Computed values

* Cs2Ag2TiS4 (P42/mcm): rVV10 a 6.076 Å, lattice constant c 13.630 Å; vs lab value: a = 6.024, c = 13.566 Å (153 K, X-ray diffraction)
* cubic scandium fluoride: r2SCANh single-crystal elastic constant C33 263 GPa, single-crystal elastic constant C44 19.1 GPa, single-crystal elastic constant C66 19.1 GPa